First-principles data

r²SCAN gives Fe3Pd5 [Cmmm] a magnetic moment of 1.45 μB per atom.
r²SCAN predicts that Li5MgZnAs3 [Cm] has a volume of 16.8 Å³ per atom.
r²SCAN predicts that CuB6TeSe [Aea2] has a volume of 13.9 Å³ per atom.
Boltzmann equation in PET-MAD, on a structure that the potential relaxed and DFT didn't predicts that CaPt3O6 [Cmmm] (temperature: 300) has a share of the lattice thermal conductivity that is tunnelling between modes at 300 K by the Boltzmann equation in a learned potential of 0.54 %, a share of the heat-carrying phonons' scattering that is by four-phonon collisions at 300 K by the Boltzmann equation in a learned potential of 5.4 %, a free path beyond which half of the heat is carried at 300 K by the Boltzmann equation in a learned potential of 186.6 nm, a lattice thermal conductivity along a at 300 K by the Boltzmann equation in a learned potential of 46.76 W/(m K), a lattice thermal conductivity along b at 300 K by the Boltzmann equation in a learned potential of 35.77 W/(m K) and a lattice thermal conductivity along c at 300 K by the Boltzmann equation in a learned potential of 56.62 W/(m K).
r²SCAN gives BaPr2Te2F4 [I4/mmm] a formation energy of -3.31 eV per atom.
AMSET without the carriers' screening of phonons (r2SCAN's bands fitted to HSE06's, with spin-orbit coupling) gives CdSbAs [I212121] (temperature: 600, bands: hse06, carriers: holes, doping: 19) a Seebeck coefficient with 10¹⁹ holes per cm³ at 600 K by AMSET of 264 μV/K, a peak power factor with holes at 600 K by AMSET of 17.8 μW/(cm K²), a peak power factor with holes at 600 K by AMSET along the best axis of 21.3 μW/(cm K²), a ratio of the best axis's peak power factor with holes at 600 K by AMSET to the worst axis's at that doping of 1.3 and a peak figure of merit with holes at 600 K for an assumed lattice of 0.47.
r2SCAN+rVV10 gives LiPtSbS2 [Pca21] a density of 6.73 g/cm³, an energy above competing phases of 73 meV/atom and a cohesive energy of 4.05 eV/atom.
HSE predicts that KLiLu2O4 [P-3m1] has a magnetic moment of 0.00 μB per atom.
HSE gives Mg2Pd3O8 [C2/m] (wavelength: 193) a refractive index at 193 nm on HSE06's bands of 1.47 and a birefringence at 193 nm on HSE06's bands of 0.142.
r²SCAN predicts that MgNb6O16 [Cm] has a bulk modulus of 174 GPa.
r2SCAN+U, with Gd³⁺ and U = 5 eV predicts that GdCuO2 [R-3m] (U: 5, valence: 3) has a position of the highest filled 4f level by r2SCAN+U of -6.1 eV and a position of the lowest empty 4f level by r2SCAN+U of 5.7 eV.
r²SCAN predicts that Sc3CoGa2Al9(001) [P4/mmm] (spin-unpolarized) has a surface energy of 1.19 J/m².
r²SCAN gives α-Al2S3 [P6_1] a volume of 21.9 Å³ per atom.
r2SCAN+U gives Zn3Ni13O16 [Pm-3n] a bulk modulus of 209 GPa.
r2SCAN+rVV10 gives HfNbO4(010) [Cmmm] a surface energy of 1.12 J/m².
Meep, on r2SCAN with the gap of HSE06 gives MgHf2RhPt2Sb3 [P3m1] a wire-grid extinction ratio at 365 nm of 49.0 dB and a wire-grid transmittance at 365 nm of 60 %.
GGA-PBEsol predicts that AlZr4N3 [P6_3/mmc] has a shear modulus of 123 GPa and a Young's modulus of 303 GPa.
r2SCAN+U predicts that MgFeV4O12 [C2/c] (temperature: 300) (remark: without scattering by spins) has a lattice thermal conductivity in its best direction at 300 K by the Boltzmann equation in r2SCAN+U of 1.41 W/(m K), a mean lattice thermal conductivity with one isotope of each element at 300 K by the Boltzmann equation in r2SCAN+U of 1.32 W/(m K), a lattice thermal conductivity along a at 300 K by the Boltzmann equation in r2SCAN+U of 1.21 W/(m K), a lattice thermal conductivity along b at 300 K by the Boltzmann equation in r2SCAN+U of 1.41 W/(m K) and a lattice thermal conductivity along c at 300 K by the Boltzmann equation in r2SCAN+U of 1.29 W/(m K).
In the lab, LiMgBN2 (tetragonal) shows a density of 1.81 g/cm³ (X-ray density). HSE06+D3 gives LiMgBN2 [I-4m2] a calculated least direct gap of 4.75 eV, a density of 1.89 g/cm³ and an energy above competing phases of 54 meV/atom.
r2SCAN with the gap of HSE06, with independent particles gives PbSc2Se4 [R-3m] (gap: HSE06, wavelength: 365, period: 100, width: 30, height: 150) a film's refractive index n at 365 nm of 4.33 and a film's extinction coefficient k at 365 nm of 2.15.
r²SCAN gives ThCu2Si2(103) [I4/mmm] a work function of 3.78 eV.
r²SCAN predicts that BaInNb2O6 [Fm-3m] has a volume of 13.5 Å³ per atom.
Meep, on r2SCAN gives BaLaIr3Ge5 [P4mm] (gap: HSE06) a mask's difference in best focus between two pitches of 6.7 nm and a contrast of the mask's dense lines of 95.4 %.
r2SCAN+rVV10 gives Ag2ZnSnTeS3(111) [Cm] a surface energy of 0.53 J/m².
r2SCAN+rVV10 gives Sr2Mg2O(BO3)2 [R-3m] a density of 2.95 g/cm³, an energy above competing phases of 249 meV/atom and a cohesive energy of 5.91 eV/atom.
Experiment gives Sb2O3 (Fd-3m) a volume of 17.10 Å³/atom (diffraction). r2SCAN+rVV10 gives Sb2O3 [Fd-3m] a volume of 17.1 Å³ per atom.
phonons alone in PBEsol, at 300 K, with spin-orbit coupling gives Po2Te [P-3m1] a phonon-limited resistivity at 300 K, with spin-orbit coupling of 27.93 μΩ cm and a mean free path of electrons at 300 K, with spin-orbit coupling of 5.0 nm.
r²SCAN gives LaWB4 [P6/mmm] a shear modulus of 192 GPa and a Young's modulus of 444 GPa.
r²SCAN gives CaCd2(O2)3(100) [Pbca] a surface energy of 0.69 J/m².
r2SCAN+rVV10 predicts that Ag3SnGe3SiP6(110) [Cm] (remark: may be polar) has a surface energy of 1.05 J/m².
r2SCAN+U gives NaAg3Bi2Ni4V6O24 [I2_12_12_1] a volume of 12.1 Å³ per atom.
QSGW gives pyrite-type OsTe2 a calculated band gap of 0.68 eV.